DFT results

compound; symmetry; functional; remark; result; lab value
tricobalt tellurate (Co3TeO6); R3; r2SCAN+U; the magnetic order is undecided; "largest atom-resolved magnetic moment 2.59 μB; saturation magnetisation μ_0M_s 0.00 T; energy change from FM to the most stable non-FM ordering -11 meV per magnetic atom"; ordered moment 2.87 μB (for Co, 1.5 K, neutron powder diffraction)
NiPt2Zn; P4/mmm; DFT-r2SCAN; -; "largest atom-resolved magnetic moment 0.90 μB; saturation magnetisation μ_0M_s 0.26 T; unsigned degree of spin polarisation at E_F 38 %; energy change from FM to the most stable non-FM ordering 6 meV per magnetic atom"; -
Ce4Rh3; I-43d; DFT-PBE; -; "largest atom-resolved magnetic moment 0.44 μB; saturation magnetisation μ_0M_s 0.15 T; unsigned degree of spin polarisation at E_F 37 %; energy change from FM to the most stable non-FM ordering 1 meV per magnetic atom"; -
Gd3Ni2; R-3; DFT-r2SCAN; the magnetic order is undecided; "largest atom-resolved magnetic moment 7.23 μB; saturation magnetisation μ_0M_s 2.36 T; unsigned degree of spin polarisation at E_F 44 %; energy change from FM to the most stable non-FM ordering 4 meV per magnetic atom"; Gd3Ni2 (C2/m): net moment 4.2 μB/atom (at 5 K, by magnetisation, on a polycrystal)
ThCoGe; Pnma; DFT-r2SCAN; -; "largest atom-resolved magnetic moment 1.20 μB; saturation magnetisation μ_0M_s 0.19 T; unsigned degree of spin polarisation at E_F 19 %; energy change from FM to the most stable non-FM ordering 8 meV per magnetic atom"; -
LaY2Al4; Immm; DFT-r2SCAN; -; "largest atom-resolved magnetic moment 0.09 μB; saturation magnetisation μ_0M_s 0.03 T; unsigned degree of spin polarisation at E_F 23 %; energy change from FM to the most stable non-FM ordering 4 meV per magnetic atom"; -
Ce3Ni4Si4; Immm; DFT-r2SCAN; the magnetic order is undecided; "largest atom-resolved magnetic moment 0.65 μB; saturation magnetisation μ_0M_s 0.00 T; unsigned degree of spin polarisation at E_F 0.0 %; energy change from FM to the most stable non-FM ordering -6 meV per magnetic atom"; -
PaPt3Ge; I4mm; DFT-r2SCAN; -; "largest atom-resolved magnetic moment 0.44 μB; saturation magnetisation μ_0M_s 0.07 T; unsigned degree of spin polarisation at E_F 45 %; energy change from FM to the most stable non-FM ordering 5 meV per magnetic atom"; -
Li4Sr3AlP2; R3m; DFT-r2SCAN; -; "largest atom-resolved magnetic moment 0.05 μB; saturation magnetisation μ_0M_s 0.01 T; unsigned degree of spin polarisation at E_F 46 %; energy change from FM to the most stable non-FM ordering 16.5 meV per magnetic atom"; -
AuCu3-type UGe3; -; DFT-r2SCAN; -; "largest atom-resolved magnetic moment 1.79 μB; saturation magnetisation μ_0M_s 0.00 T; unsigned degree of spin polarisation at E_F 0.0 %; energy change from FM to the most stable non-FM ordering -91 meV per magnetic atom"; -
RhPt2Zn; P2/m; DFT-r2SCAN; the magnetic order is undecided; "largest atom-resolved magnetic moment 0.31 μB; saturation magnetisation μ_0M_s 0.08 T; unsigned degree of spin polarisation at E_F 3 %; energy change from FM to the most stable non-FM ordering 0.1 meV per magnetic atom"; -
Am2O3; P-3m1; DFT-r2SCAN; -; "largest atom-resolved magnetic moment 5.37 μB; saturation magnetisation μ_0M_s 0.00 T; energy change from FM to the most stable non-FM ordering -6 meV per magnetic atom"; -
BiNpO; P4/nmm; DFT-r2SCAN; -; "largest atom-resolved magnetic moment 3.32 μB; saturation magnetisation μ_0M_s 0.00 T; unsigned degree of spin polarisation at E_F 0.0 %; energy change from FM to the most stable non-FM ordering -7 meV per magnetic atom"; -
NaNi2Ga; Fm-3m; DFT-r2SCAN; -; "largest atom-resolved magnetic moment 0.23 μB; saturation magnetisation μ_0M_s 0.08 T; unsigned degree of spin polarisation at E_F 44 %; energy change from FM to the most stable non-FM ordering 8 meV per magnetic atom"; -
La2MnRuGa2; P-4m2; DFT-r2SCAN; -; "largest atom-resolved magnetic moment 3.61 μB; saturation magnetisation μ_0M_s 0.00 T; unsigned degree of spin polarisation at E_F 0.0 %; energy change from FM to the most stable non-FM ordering -13.8 meV per magnetic atom"; -
Ba3Ca2LaSi3; P4/nmm; DFT-PBE; -; "largest atom-resolved magnetic moment 0.19 μB; saturation magnetisation μ_0M_s 0.03 T; unsigned degree of spin polarisation at E_F 74 %; energy change from FM to the most stable non-FM ordering 0.0 meV per magnetic atom"; -